DFT results

* ordered Hf0.5Zr0.5S1.5Se0.5 [Pm]: PET-MAD-S 1.6+D3(BJ) (machine-learned potential) cell volume per atom 23.3 Å³/atom
* Mn3VIn2B4 [Cm]: GGA-PBEsol DOS near EF (about ±0.4 eV) 0.696 states/eV per atom, spin polarization near EF -2.35 %, largest on-site spin moment 0.806 Bohr magnetons, formation energy referenced to the Cmmm phases of Mn2InB2 and V2InB2 9.220 meV/atom
* GaAlN2 [P3m1], (11-20) surface, 7.9 Å film: GGA-PBE surface formation energy 1.91 J m-2
* ordered Na2Mo0.5W0.5O4 [F-43m]: GGA-PBEsol hole conductivity effective mass (directional harmonic mean) 5.062 m₀, VRH shear modulus G 30.85 GPa, Hill-averaged Young's modulus 78.18 GPa, highest phonon frequency at q = 0 for the cell used in the calculation 922.6 cm^-1, formation energy referenced to the Fd-3m phases of Na2MoO4 and Na2WO4 -0.048 meV/atom, ν (Hill average) 0.267
* Cd3MgZn2Te6 [P31m]: SevenNet-l3i5 (machine-learned potential) VRH shear modulus G 13.29 GPa, Hill-averaged Young's modulus 35.63 GPa, highest phonon frequency at q = 0 for the cell used in the calculation 218.5 cm^-1, formation energy referenced to the P3m1 phases of CdZnTe2 and CdMgTe2 -0.529 meV/atom, ν (Hill average) 0.340, polycrystalline longitudinal sound velocity 3.268 km/s
* Ir2SbAsS2 [P21], (001) surface, 11.8 Å film: GGA-PBE conduction band minimum below the vacuum level 4.51 eV
* AlBN2 [P-4m2]: rSCAN cell volume per atom 8.0 Å³/atom
* CsAg2I3 [Cmcm]: GGA-PBEsol a-axis length 11.33 Å, unit-cell parameter b 13.97 Å, unit-cell parameter c 5.853 Å, ρ 5.231 g/cc, ⟨dNN⟩ 2.978 Å, mean Cs–neighbor distance (8 nearest neighbors) 3.902 Å
* ordered Mg0.5Zn0.5F2 [Cmmm], (100) surface plane, 6.7 Å thin film: PBE0@PBE conduction band minimum below the vacuum level 3.98 eV
* anosovite-type Ta3N5, (001) surface plane, 20.7 Å thin film: PBE0@PBE conduction band minimum below the vacuum level 2.78 eV
* TiNiGeSi [Pmn21], (100) surface plane, 5.7 Å thin film: GGA-PBEsol DOS near EF (about ±0.2 eV) 0.743 states/eV per atom
* MnPdGe [P-62m]: DFT-LDA (remark: doubtful) unit-cell parameter c 2.959 Å; vs expt.: a = 6.639, c = 3.577 Å (diffraction)
* SbTaSe4 [Cm], sheet, 1 layer: PBE+D3(BJ) ⟨dNN⟩ 2.628 Å, thickness d from the bottommost to the topmost atom 3.416 Å, a-axis length 3.527 Å, unit-cell parameter b 6.655 Å
* ordered Cd0.5Hg0.5S0.5Se0.5 [R3m], (11-20) surface plane, 6.4 Å thin film: HSEsol conduction band minimum below the vacuum level 4.22 eV
* As2S3, two-dimensional crystal: WC conduction band minimum below the vacuum level 3.76 eV
* fluorite-type SrCl2 [Fm-3m], (111) surface plane, 8.0 Å thin film: GGA-PBEsol conduction band minimum below the vacuum level 1.98 eV